First-principles data

[r2SCAN+D3(BJ)] orthorhombic ReTe2 (#62): volume = 25.2 Å³ per atom
[PBEsol] Mo6PtAl (Pm-3), +3% uniaxial strain along [110]: volume = 15.3 Å³ per atom
[PBEsol] tetragonal RuIn3 (#136), +3.6% (001) biaxial strain: volume = 22.5 Å³ per atom
[MACE-MPA-0 (machine-learned potential)] Pb2ZrRuO6 (R3m): volume = 13.9 Å³ per atom
[PBEsol] monoclinic TiC3O8 (#5): volume = 8.8 Å³ per atom
[PW91] hexagonal NaAg3Al (#191): volume = 20.0 Å³ per atom
[EAM (force field)] WCoCuAl (P4mm) (remark: doubtful: it relaxed to a cell whose proportions differ from the given one's by over 8%): volume = 13.9 Å³ per atom
[Buckingham (force field)] TiO2(B) (C2/m): volume = 11.9 Å³ per atom [experiment: TiO2 (P42/mnm): volume 10.41 Å³/atom (diffraction)]